DFT results

When MgCu$_{2}$SiS$_{4}$ (I-42m) is calculated with LDA, the mean electron mass is 0.24 m_e.
We ran vdW-DF on RuPtZnAl (F-43m) and found that its volume is 14.6 Å³/atom.
When CdHg4SSeTe3 (Cm, #8) is calculated with r²SCAN+D3(BJ)-ATM, the volume is 31.6 Å³/atom.
We ran MACE-MPA-0 (machine-learned potential) on Ca$_{2}$HgZn$_{3}$O$_{6}$ (P3m1) and found that its volume is 15.2 Å³/atom.
We ran HSE06 on LuAlWO$_{6}$ (P312) (at the lattice parameters of LaAlWO$_{6}$) and found that its theoretical smallest direct gap is 4.582 eV.
When NaGaVO$_{4}$ (I-4) is calculated with HSE06, the net moment is 0.14 μB/atom.
We ran r2SCAN on MoWCo$_{6}$ (Cmmm) and found that its net moment is 0.55 μB/atom.
We ran HSE06 on Ba$_{3}$SrAg$_{4}$Se$_{6}$ (Cm) (under biaxial strain of -0.5% in the (100) plane) and found that its theoretical smallest direct gap is 1.987 eV, its energy relative to the unstrained cell is 0.339 meV/atom and its mean in-plane stress, positive in tension is -0.398 GPa.
We ran AM05 on SiPtO$_{4}$ (P2/m) and found that its energy of formation is -1.58 eV/atom.
We ran HSEsol on YCo3B2 (P6/mmm) (at 20 GPa) and found that its lowest optical phonon at the zone centre (negative if imaginary) is 187.3 cm⁻¹.
We ran LDA on NiO (R-3m) (-3% uniaxial strain along [1-100]) and found that its volume is 8.3 Å³/atom. Experimentally, unstrained NiO (Fm-3m) has a volume of 9.12 Å³/atom (diffraction).
When δ-TaNO (under biaxial strain of +1.5% in the (001) plane) is calculated with PBEsol, the static permittivity is 43.6.
We ran PBEsol on Ag$_{2}$Mg$_{2}$In$_{2}$TeSe$_{5}$ (P1) and found that its shear modulus (Hill average) is 13.29 GPa, its Young's modulus (Hill average) is 36.53 GPa, its Poisson's ratio (Hill average) is 0.374, its longitudinal speed of sound in a polycrystal is 3.627 km/s and its transverse speed of sound in a polycrystal is 1.624 km/s.
We ran PET-OMAD-S (machine-learned potential) on MgSnTe$_{2}$ (R-3m) (at 0.5 GPa) and found that its volume is 28.1 Å³/atom.
When Cd4HgZnTe6 (P3m1) is calculated with SevenNet-l3i5 (machine-learned potential), the energy of formation is -0.41 eV/atom.
When SrPtSn$_{2}$Si (I4mm) is calculated with HISS, the lowest optical phonon at the zone centre (negative if imaginary) is 89.14 cm⁻¹.
When BeZn3Se2Te2 (Pmm2) is calculated with HSE06, the theoretical smallest direct gap is 2.268 eV.
When GaAl$_{4}$N$_{2}$P$_{3}$ (I-4m2) is calculated with PBEsol, the lowest optical phonon at the zone centre (negative if imaginary) is 87.29 cm⁻¹.
We ran PBEsol on MoIr$_{2}$ (Cmcm) and found that its lowest optical phonon at the zone centre (negative if imaginary) is 101.3 cm⁻¹.
We ran HSE06 on TaZrCN (Pmm2) and found that its lowest optical phonon at the zone centre (negative if imaginary) is 150.1 cm⁻¹.
We ran PBEsol on beta-gallium(III) oxide (under biaxial strain of -1.5% in the (001) plane) and found that its volume is 10.4 Å³/atom. Measurements on unstrained Ga2O3 (C2/m) find a volume of 10.44 Å³/atom (273 K, diffraction).
When LiNaAg2Se2 (P-3m1) is calculated with r2SCAN, the volume is 20.5 Å³/atom.
When Cu2Co (P-3m1) is calculated with PBEsol, the net moment is 0.49 μB/atom.
We ran LDA on HgMgSe$_{2}$ (Pmc2$_{1}$) (under biaxial strain of +2.4% in the (001) plane) and found that its theoretical band gap is 0.49 eV.
We ran PBEsol on Ba$_{4}$NaCuO$_{6}$ (C2/m) (remark: doubtful) and found that its mean electron mass is 3.98 m_e.
We ran DD-r²SCANH on TiAuAl (F-43m) and found that its theoretical smallest direct gap is 1.177 eV.
We ran HISS on CdS (cadmium sulphide) (P3$_{1}$21) (remark: doubtful: this method may have relaxed the cell to another structure than the given one) and found that its volume is 22.3 Å³/atom. As measured, CdS (F-43m) has a volume of 24.81 Å³/atom (diffraction).
When Sn3GeS2Se6 (P3m1) (+2.4% uniaxial strain along [1-100]) is calculated with r²SCAN+D3(BJ), the lattice constant c is 24.34 Å, the density is 5.379 g/cm³, the mean distance to the nearest neighbour is 2.628 Å, the shortest distance from Sn to its first shell of neighbours is 2.590 Å, the longest distance from Sn to its first shell of neighbours is 2.715 Å and the mean transverse strain is -0.667 %.
When InGa$_{4}$P$_{2}$As$_{3}$ (R3m) (under biaxial strain of -2.4% in the (0001) plane) is calculated with HSE06, the lowest optical phonon at the zone centre (negative if imaginary) is 43.78 cm⁻¹.
When VPd$_{7}$ (I4/mmm) (+1% [110] uniaxial strain) is calculated with GFN1-xTB (tight binding), the volume is 14.9 Å³/atom.
We ran LAK on Zr$_{2}$PbGeS$_{6}$Se$_{2}$ (Cm) (at 1.5 GPa) and found that its theoretical smallest direct gap is 0.892 eV.
We ran PBEsol on NbCu$_{2}$Ag (P4/mmm) and found that its lowest optical phonon at the zone centre (negative if imaginary) is 99.90 cm⁻¹ and its electrons' mean free path at 300 K is 4.882 nm.